DFT results

K₆MnTe₄ [P6₃mc] (spins antiparallel between neighbouring (0001) planes) was studied in DFT (PBE), where its net magnetization equals 0.00 Bohr magnetons per atom.
BaRuO₂Se [P4/mmm] (15 GPa) was studied in LAK (remark: doubtful), where its net magnetization equals 0.49 Bohr magnetons per atom.
GdRu2Ge2 [I4/mmm] (on the lattice of GdFe2Ge2) was studied in r2SCAN meta-GGA (remark: doubtful), where its net magnetization equals 1.45 Bohr magnetons per atom. In the lab, unstrained GdRu2Ge2 (I4/mmm) shows a saturation moment per atom of 1.4 μB (in a saturating field, 2 K, vibrating-sample magnetometry).
A free-standing 2D crystal of V₃GeSe₈ was studied in DFT (PBE), where its net magnetization equals 0.06 Bohr magnetons per atom.
Mn2FeNi9 [P4/mmm] was studied in DFT (PBEsol), where its net magnetization equals 1.24 Bohr magnetons per atom.
A free-standing 2D crystal of CrOBr (biaxial in-plane strain ε = +1.5%) was studied in r2SCAN meta-GGA, where its net magnetization equals 1.00 Bohr magnetons per atom.
SrCaCo₂O₅ [Pmmm] was studied in LDA+U, where its net magnetization equals 0.61 Bohr magnetons per atom.
SmAgGa3 [I-4m2] was studied in DFT (PBE), where its net magnetization equals 1.16 Bohr magnetons per atom.
HfMoO₄ [P4/mmm] was studied in r2SCAN meta-GGA (remark: not the ground state), where its net magnetization equals 0.33 Bohr magnetons per atom.
Ba₃B₂Mn₃O₁₂ [P-62m] was studied in PBE+U, where its net magnetization equals 0.45 Bohr magnetons per atom.
LaFeO₃ [R-3c] was studied in DFT (PBEsol), where its net magnetization equals 0.59 Bohr magnetons per atom. Experiment gives LaFeO3 (orthorhombic perovskite, Pnma) a saturation moment per atom of 0.0088 μB (single crystal, in a saturating field, weak ferromagnetic moment of canted antiferromagnet).
Within PBE+U, Gd3Au2HgGa8 [Immm] is found to have a net magnetization of 1.56 Bohr magnetons per atom.
Fe₄Ni [Fmmm] (under biaxial strain of -1% in the (001) plane) was studied in DFT (PBEsol), where its net magnetization equals 1.89 Bohr magnetons per atom. Experiment gives unstrained Fe0.8Ni0.2 (alloy) a saturation moment per atom of 2.22 μB.
Within WC, FeCo₂NiB₂ [Fmm2] (under biaxial strain of -1% in the (100) plane) is found to have a net magnetization of 0.68 Bohr magnetons per atom.
La₂FeAlO₆ [Fm-3m] (7.5 GPa) was studied in r2SCAN meta-GGA, where its net magnetization equals 0.50 Bohr magnetons per atom.
Within PBE+U, LiAgSbNi₃O₈ [R3m] is found to have a net magnetization of 0.21 Bohr magnetons per atom.
Within DFT (PBE), SrCoGe [P2₁2₁2₁] is found to have a net magnetization of 0.00 Bohr magnetons per atom.
Within SCAN, VNbO4 [Cmmm] is found to have a net magnetization of 0.32 Bohr magnetons per atom.
VZr₇N₈ [P-3m1] (in the unit cell of VMo₇N₈) was studied in optB88-vdW, where its net magnetization equals 0.08 Bohr magnetons per atom.
Within DFT (PBEsol), CoPd₃ [P6₃/mmc] (4 GPa) is found to have a net magnetization of 0.78 Bohr magnetons per atom. When CoPd3 (alloy, Fm-3m) at ambient pressure is measured, the saturation moment per atom is 0.85 μB (magnetic induction).
Li₂Ba₃V₄O₁₃ [I4/mmm] was studied in r2SCAN meta-GGA, where its net magnetization equals 0.09 Bohr magnetons per atom.
CrMn₃Ge₄ [R3] (-3.6% [0001] uniaxial strain) was studied in DFT (PBE), where its net magnetization equals 0.84 Bohr magnetons per atom.
Within rev-vdW-DF2, PbNiCl₄ [C2/m] (under biaxial strain of -3% in the (100) plane) is found to have a net magnetization of 0.33 Bohr magnetons per atom.
Fe₅B₂P [I4/mcm] (+4.5% (001) biaxial strain, out-of-plane dimension fixed) was studied in rev-vdW-DF2, where its net magnetization equals 1.13 Bohr magnetons per atom. In the lab, Fe5B2P (I4/mcm) shows a net moment of 1.07 μB/atom (with about 12% of the phosphorus replaced by boron, at 2 K, by magnetometry, on a single crystal).
HfMnPt [P-62c] was studied in DFT (PBE), where its net magnetization equals 0.00 Bohr magnetons per atom.
Sr₂IrO₂S₂ [I4/mmm] was studied in DFT (PBE), where its net magnetization equals 0.12 Bohr magnetons per atom.
Within r2SCAN meta-GGA, Na2OsBr6 [Fm-3m] is found to have a net magnetization of 0.22 Bohr magnetons per atom.
Within PW91, CoAg₃ [Pmm2] (-1.5% [100] uniaxial strain) is found to have a net magnetization of 0.44 Bohr magnetons per atom.
HfW₂VO₈ [P-4m2] was studied in HSE06 hybrid DFT, where its net magnetization equals 0.10 Bohr magnetons per atom.
Mn3S2Se [I-4m2] (-3.6% biaxial strain in the (001) plane) was studied in DFT (PBE) (remark: not the ground state), where its net magnetization equals 2.46 Bohr magnetons per atom.
Within DFT (PBE), Fe₃Co₂Ni₇ [Pmmm] (under biaxial strain of -3% in the (001) plane) is found to have a net magnetization of 1.30 Bohr magnetons per atom.
Within AM05, ZnMnSSe [R3m] (remark: not the ground state) is found to have a net magnetization of 1.24 Bohr magnetons per atom.